First-principles data

inverse Heusler Mn2FeGa in F-43m, biaxial ε_∥ = -1%, (001) plane
functional: r2SCAN
crystal density: 7.857 g/cm^3
average distance from each atom to its closest neighbor: 2.529 Å
minimum first-shell coordination distance d_min of Mn: 2.529 Å
maximum distance from Mn to its first-shell neighbors: 2.529 Å
strain component in the direction normal to (001): 1.737 %

MgZnGe2As4 in I-4
functional: PET-OMat-S (machine-learned potential)
bulk modulus: 54 GPa

Bi2Se2IBr in Pm
functional: r²SCAN+D4
conduction-band effective mass: 0.27 m_0

Sn2Si3 in C2/m
functional: HSE12s
calculated E_gap: 0.7 eV

Y2RuFeZn in Imm2
functional: r²SCAN+rVV10
ΔH_f: -0.2 eV atom⁻¹

ScBi5Ga2O2 in I4/mmm
functional: HSE06
N(E) within ~0.4 eV of E_F: 0.453 states/eV per atom
ω_max(Γ) of the simulation cell: 566.0 cm⁻¹

ErFe2Si2 in I4/mmm, biaxial ε_∥ = -2%, (001) plane
functional: PBEsol+DMFT
largest persistent d-electron local moment in the paramagnet: 0.486 μ_B
largest instantaneous d-shell magnetic moment: 1.747 μ_B
quasiparticle mass enhancement factor m*/m_b: 1.535

Fe2CoPd2Ni in P4mm
functional: HSE06
volume: 13 Å³ per atom

Hf2N2S in P6_3/mmc
functional: PBEsol
θ_D from the mean sound velocity: 393.2 K

LaLuV2O8 in I-4m2, biaxial ε_∥ = +1%, (001) plane
functional: r2SCAN
strain component in the direction normal to (001): -0.530 %

Sc3Se2Te2 in C2/m
functional: SevenNet-l3i5 (machine-learned potential)
volume: 26 Å³ per atom

AgPtNiZn in I-4m2
functional: rSCAN
N(E) within ~0.2 eV of E_F: 0.506 states/eV per atom
mean Fermi velocity ⟨v_F⟩: 5.874 10⁵ m/s

NaLiSe2 in P-6m2
functional: r2SCAN
remark: doubtful
ΔH_f: -1.0 eV atom⁻¹

Ga2Al2PSb2As in C2
functional: r2SCAN
calculated E_gap: 1.2 eV

Al5P4Sb in Cm, on the lattice of Ga5P4Sb
functional: HSE06
remark: without LO-TO splitting
highest phonon wavenumber at q = 0 (without LO–TO splitting): 444 cm⁻¹

AgCoB in P4/nmm
functional: PET-OMat-S (machine-learned potential)
shear modulus (VRH average): 62.20 GPa
E_Hill: 162.9 GPa
elastic stiffness constant C11: 248.5 GPa
elastic stiffness constant C12: 74.49 GPa
elastic stiffness constant C13: 111.3 GPa
elastic stiffness constant C33: 191.9 GPa

NbAs in I4_1md, biaxial ε_∥ = +2%, (110) plane
functional: PBEsol
volume: 18 Å³ per atom
experiment: unstrained NbAs (I41md): volume 17.39 Å³/atom (diffraction)

CuAg2SnTe4 in I-42m
functional: HSE06
remark: doubtful: it includes the strain energy of another functional's geometry
ΔH_f: -0.2 eV atom⁻¹

Y2ZnGe3 in P-6m2
functional: r2SCAN
N(E) within ~0.2 eV of E_F: 0.251 states/eV per atom
directionally averaged bare plasma frequency: 3.861 eV
intraband plasma frequency ω_p (E ∥ ab): 4.319 eV
unscreened plasma frequency along c: 2.724 eV
direction-averaged ρλ: 24.48 10⁻¹⁶ Ω m²
product of resistivity and electron mean free path in the ab plane: 20.06 10⁻¹⁶ Ω m²

antifluorite Mg2Si, biaxial ε_∥ = +3%, (110) plane
functional: B3LYP
calculated smallest direct gap: 2.447 eV
strain energy: 14.94 meV atom⁻¹
average in-plane stress (tensile positive): 3.507 GPa
experiment: unstrained Mg2Si (Fm-3m): smallest direct gap 2.17 eV (roughly, at 77 K, by reflectivity)

CsKTeBr4I2 in I-4m2
functional: r2SCAN
harmonic mean of the directional hole effective masses: 1.041 m_0
ω_max(Γ) of the simulation cell: 184.8 cm⁻¹

RbScSbH in P3m1
functional: HLE17
remark: doubtful
conduction-band effective mass: 1.40 m_0

TiHfMoSi6 in P2
functional: PBEsol
N(E) within ~0.2 eV of E_F: 0.265 states/eV per atom
shear modulus (VRH average): 134.7 GPa
E_Hill: 319.8 GPa
isotropic Poisson ratio (VRH): 0.187
longitudinal wave speed c_L in a polycrystal: 7.412 km s⁻¹
transverse sound velocity v_t of the polycrystalline aggregate: 4.600 km s⁻¹

Ge7Si in R3m
functional: PBEsol
remark: without LO-TO splitting
highest phonon wavenumber at q = 0 (without LO–TO splitting): 387 cm⁻¹

WRh in P4/mmm
functional: PET-OMat-S (machine-learned potential)
bulk modulus: 286 GPa

Sc3InS in Pm-3m
functional: MS-PBEl
volume: 23 Å³ per atom

CF-type CaAl2O4
functional: r2SCAN
ΔH_f: -3.3 eV atom⁻¹
experiment: CaAl2O4 (P21/c): formation enthalpy -2320 kJ/mol, or -3.44 eV/atom (298 K, thermochemical tables)

CsKRb2Li4Te4 in I4mm, biaxial ε_∥ = +0.75%, (001) plane
functional: HSE06
calculated E_gap: 3.1 eV

MgSrPdAg in R3m
functional: r2SCAN
volume: 25 Å³ per atom

AuNi in Pm-3m
functional: RPA@r²SCAN
ΔH_f: 0.1 eV atom⁻¹

CaMgTi4O8 in Amm2
functional: HISS
remark: doubtful
calculated E_gap: 1.5 eV

Mg2Te3O in P2_1
functional: r2SCAN
d_avg (Te site to first-shell neighbours): 2.798 Å